ilmenite CdSnO3 in R-3 was studied in SevenNet-0 (machine-learned potential), where its bulk modulus equals 133 GPa. In experiments on CdSnO3 (phase not stated), the bulk modulus is 185 GPa. A neutral vacant S site in ordered InSe0.75S0.25 in P3m1 (supercell of 32 atoms) was studied in PBE+D3(BJ), where its mean outward shift of the defect site's first shell of neighbours equals -0.260 Å and its largest shift of a host atom equals 0.261 Å. Within DFT (PBE), Na2ZnSiO4 (sodium zinc orthosilicate) in Pc is found to have a volume of 13.0 Å³ per atom. Measurements on it find a volume of 12.51 Å³/atom (diffraction). As on the Se site (site 3 of 5) in Cd6SSe5 in P3m1 (1 out of 15) was studied in DFT (PBEsol), where its lattice constant a equals 4.261 Å, its lattice constant c equals 21.07 Å, its mean distance from the doped site to its 4 nearest neighbours equals 2.580 Å and its change in volume per atom equals -0.160 %. Within MACE-MPA-0 (machine-learned potential), Se on the As site in Al2AsInP2 in P3m1 (1 out of 9) is found to have a substitution energy of -0.32 eV. Within DFT (PBEsol), the (11-20) surface of CuNiSeTe in R3m (5.5 Å film) is found to have a density of states within about 0.2 eV of the Fermi level of 0.576 states/eV per atom. Si on the P site in Al2NP in P3m1 (1 out of 9) was studied in HSE06 hybrid DFT, where its calculated gap between filled and empty levels equals 0.000 eV. Within PBE+D3(BJ), Ge on the Sb site in AsB2Sb in P-4m2 (1 out of 8) is found to have a calculated widest gap near the Fermi level of 0.898 eV and a calculated gap between filled and empty levels of 0.000 eV.